Computed values

Q: What does r2SCAN+rVV10 give for CuI5Br4 in I-4?
A: The formation energy per atom is 0.0 eV atom⁻¹.

Task: estimate the r2SCAN+rVV10 result for Ba2BiSb2 in C2/m.
Answer: formation energy per atom -1.0 eV atom⁻¹

Q: What does DFT-r2SCAN give for B1 ThSb?
A: The solar absorptance αs (flat surface) is 56 %, the −ε′/ε″ (633 nm) is 0.00, the optical reflectance for 633 nm light is 25 % and the T_vis (daylight, 10 nm thick film) is 51 %.

Q: What does r2SCAN+rVV10 give for ZnGeI2F2 in C2?
A: The volume per atom is 28 Å³ per atom.

Q: What does r2SCAN+rVV10 give for Zr10Sb6I in P-31m?
A: The formation energy per atom is -0.8 eV atom⁻¹.

Task: estimate the r2SCAN with independent particles and r2SCAN+rVV10's gap result for CsHgTeF in Cmc21 (gap: own, wavelength: 589, thickness: 500).
Answer: high-frequency dielectric constant ε∞ in the independent-particle approximation 6.60

Task: estimate the HSE06 with spin-orbit coupling result for Rb2TlBiO3 in R3m.
Answer: fraction of the CBM spin texture along a single axis (HSE06) 50 %, CB-edge spin splitting Δc from HSE06 0.000 meV, HSE06 VB-edge uniaxial spin fraction 50 %, HSE06 spin splitting at the valence band maximum 13 meV, αR (CBM, HSE06) 0.06 eV Å and αR (VBM, HSE06) 0.41 eV Å

Q: What does DFT-r2SCAN give for RbBiO2 in C2/c?
A: The electronic part of the relative permittivity at the r²SCAN level is 3.70.

Task: estimate the DFT-r2SCAN result for LaTe2 in P21/c.
Answer: formation energy per atom -1.6 eV atom⁻¹

Q: What does DD-r2SCANH with spin-orbit coupling give for CsCuMoS4 in I-4?
A: The theoretical band gap Eg is 2.6 eV.

Task: estimate the DFT-r2SCAN result for Y2Pt2Tl in P4/mbm.
Answer: volume per atom 22 Å³ per atom

Task: estimate the r2SCAN+rVV10 result for RbGaSb2 in P21/m.
Answer: D_calc 4.78 g/cc and atomization energy per atom 2.70 eV atom⁻¹

Task: estimate the r2SCAN+D4 result for BiSeBr in Pnma.
Answer: stabilisation energy of the polar phase relative to the non-polar reference 0.0 meV/atom and ferroelectric switching barrier 0.0 meV/atom

Q: What does the Bethe-Salpeter equation (on r2SCAN's bands) give for SiHCl in Pnma?
A: The Bethe-Salpeter binding energy Eb of the first singlet exciton is 1.115 eV, the first bright exciton energy above S1 is 2 meV, the total oscillator strength per unit volume of the lowest-energy bright exciton is 2.37 per nm³, the polarization-maximized oscillator strength of the lowest bright excitonic transition is 7.1 per nm³ and the singlet–triplet energy gap ΔEST is 268.9 meV.

Q: What does DFT-r2SCAN give for Cs2SbF7 in Fm-3m?
A: The D_calc is 4.12 g/cc, the decomposition energy ΔEd (compound minus competing phases) is 230 meV/atom and the atomization energy per atom is 3.60 eV atom⁻¹.

Q: What does DFT-r2SCAN give for HgOs3O9 in P-3m1?
A: The D_calc is 9.26 g/cc, the decomposition energy ΔEd (compound minus competing phases) is 137 meV/atom, the atomization energy per atom is 4.74 eV atom⁻¹ and the density of states at the Fermi level is 0.48 per eV per atom.

Task: estimate the DFT-r2SCAN result for PdAu in I41/amd.
Answer: D_calc 15.57 g/cc, decomposition energy ΔEd (compound minus competing phases) -14 meV/atom, atomization energy per atom 3.87 eV atom⁻¹ and density of states at the Fermi level 0.34 per eV per atom

Task: estimate the a calculation of effective masses (r2SCAN on HSE06's structure, without spin-orbit coupling) result for CuScS2 in P3m1.
Answer: ⟨mh*⟩ 1.02 m_e, electron density-of-states effective mass 2.32 m_e, electron effective mass in the lightest direction 0.84 m_e, electron effective mass in the heaviest direction 1.05 m_e, splitting between the lowest and next conduction bands at the conduction band minimum 1.64 eV and hole DOS mass 1.79 m_e

Q: What does DFT-r2SCAN give for LaNi3Rh2 in Cmmm (remark: the magnetic order is undecided)?
A: The net spin moment is 0.0 Bohr magnetons per atom.

Q: What does DFT-r2SCAN give for CoPS in Pmn21?
A: The volume per atom is 13 Å³ per atom.

Task: estimate the DFT-r2SCAN result for Lu3Al2F15 in P2/c.
Answer: volume per atom 16 Å³ per atom

Q: What does r2SCAN+D4 give for GeSF2 in Cmc21?
A: The formation energy per atom is -1.7 eV atom⁻¹.

Q: What does DFT-r2SCAN give for Li2BeSi in F-43m?
A: The volume per atom is 12 Å³ per atom.

Task: estimate the DFT-r2SCAN result for MoZnAl2 in I4/mmm.
Answer: D_calc 6.11 g/cc, atomization energy per atom 3.87 eV atom⁻¹ and density of states at the Fermi level 0.069 per eV per atom

Q: What does DFT-r2SCAN give for IrZn in Pm-3m?
A: The net spin moment is 0.0 Bohr magnetons per atom.

Q: What does DFT-r2SCAN give for Ca6Y2NiGe in Amm2?
A: The D_calc is 2.64 g/cc, the decomposition energy ΔEd (compound minus competing phases) is 44 meV/atom, the atomization energy per atom is 3.19 eV atom⁻¹ and the density of states at the Fermi level is 0.52 per eV per atom.

Task: estimate the r2SCAN with independent particles and G0W0's gap result for La2O2S in Amm2.
Answer: high-frequency dielectric constant ε∞ in the independent-particle approximation 4.28
When La2O2S (P-3m1) is measured, the electronic permittivity is 4.67.

Task: estimate the r2SCAN+rVV10 result for NaHgBS3 in P-6c2.
Answer: static dielectric constant 8

Task: estimate the DFT-PBE result for Zr2Nb3 in I4/mmm.
Answer: volume per atom 20 Å³ per atom

Task: estimate the DFT-r2SCAN result for Lu2BiAs in P63/mmc.
Answer: r2SCAN electron-phonon resistivity at room temperature in the lowest-resistivity direction 25.66 micro-ohm cm, resistivity anisotropy ρ_max/ρ_min (r2SCAN) 1.83, r2SCAN electron-phonon resistivity at 77 K in the Ziman approximation 5.51 micro-ohm cm, r2SCAN phonon-limited TCR at room temperature 0.35 % per K, τ_Drude (300 K, r2SCAN) 25.5 fs and ħω_p (r²SCAN) 2.52 eV

Q: What does DFT-r2SCAN give for CsTeF5 in P1?
A: The formation energy per atom is -2.6 eV atom⁻¹.

Task: estimate the r2SCAN+rVV10 result for K2NiF4-type Cs2CdCl4 in I4/mmm.
Answer: D_calc 3.74 g/cc, decomposition energy ΔEd (compound minus competing phases) -2 meV/atom and atomization energy per atom 3.17 eV atom⁻¹